DFT results

M08-SO gives C22H24S2 in P-1 (under an applied pressure of 3 GPa) a calculated smallest direct gap of 5.563 eV. r²SCAN predicts that Ag2Cl6InNa in R3 (remark: doubtful) has a hole mass (harmonic mean over directions) of 2.664 m_e. r²SCAN predicts that EuNi4Sb2 in I4/mcm has a net moment of 1.01 μB/atom. r²SCAN gives MoO6TaV in P4_2nm (remark: not the ground state; doubtful) an energy of formation of -2.56 eV/atom. HSE06 predicts that Mn2AlPt in P4/mmm (remark: not the ground state) has a calculated band gap of 0.00 eV. r²SCAN predicts that Bi2PbSr in P4/mmm has a density of 9.174 g/cm³, a mean distance to the nearest neighbour of 3.529 Å, a lattice constant a of 5.200 Å, a lattice constant c of 4.772 Å and a mean distance from the Pb site to its 12 nearest neighbours of 3.578 Å. r²SCAN predicts that Co2InMnN in P4/mmm (remark: doubtful) has an energy of formation of -0.14 eV/atom. As measured, IrGe (Pnma) has a formation enthalpy of -66.2 kJ/mol (by direct synthesis calorimetry). BLYP gives IrGe in Pnma (remark: doubtful: it includes the strain energy of another functional's geometry) an energy of formation of -0.13 eV/atom. r²SCAN predicts that Ni2Pd3PtSi3 in Amm2 has an energy of formation of -0.65 eV/atom. PBEsol predicts that Pb3Si3N8 in P-6 (remark: without LO-TO splitting) has a top optical phonon of 901 cm-1. RPA@r²SCAN gives HfSTe in P2_1/m an energy of formation of -1.36 eV/atom. Measurements on Rh3Ti (Pm-3m) find a volume of 13.96 Å³/atom (diffraction). LDA gives L12 Rh3Ti a volume of 13.5 Å³/atom. HSE06 gives GaInNa2Te4 in Pmm2 an energy relative to the I-42m order of 4.542 meV/atom. LDA gives HfNbS6V in R3 a net moment of 0.15 μB/atom. HSE06 gives AlKTe2 in I4/mcm a transverse speed of sound in a polycrystal of 1.718 km/s and an elastic Debye temperature of 177.1 K. v2-sregTM predicts that RbLi2CrO4 in I-42m (spins ferromagnetic) has a net moment of 0.12 μB/atom. WC predicts that Hf2Ir2Co2InGa in P-4m2 has a density of states within about 0.2 eV of the Fermi level of 0.342 states/eV per atom, a spin polarisation near the Fermi level of 74.06 % and a largest spin moment on one atom of 0.978 μB. HSE06 gives BiLuO3 in R3c an energy of formation of -2.36 eV/atom. r²SCAN gives Co4PdPt3 in Cm (sheared by +2.25% between the [100] and [010] axes) a density of states within about 0.2 eV of the Fermi level of 0.698 states/eV per atom, a spin polarisation near the Fermi level of -65.79 % and a largest spin moment on one atom of 2.137 μB. r²SCAN+D3(BJ) predicts that W2TiS5Te in Cm (+0.5% biaxial strain in the (001) plane) has an energy relative to the unstrained cell of 0.284 meV/atom and a mean in-plane stress, positive in tension of 0.565 GPa. HSE06 predicts that Al2GaInN4 in C2/m ([001] axis strained uniaxially by -0.75%) has a longest distance from Al to its first shell of neighbours of 2.132 Å and a mean transverse strain of 0.172 %. r²SCAN+D3(BJ) gives C3H6N8 in P-1 (-1% biaxial strain in the (001) plane) an energy relative to the unstrained cell of 0.236 meV/atom and a mean in-plane stress, positive in tension of -0.428 GPa. Experimentally, Ca3SiO5 (Cm) has a volume of 13.36 Å³/atom (diffraction). MACE-MPA-0 (machine-learned potential) predicts that Ca3SiO5 in I4/mcm has a volume of 12.7 Å³/atom. LDA predicts that Cu4LaMg2Sm in P-6m2 has a density of states within about 0.2 eV of the Fermi level of 2.108 states/eV per atom, a spin polarisation near the Fermi level of 73.27 % and a largest spin moment on one atom of 5.541 μB.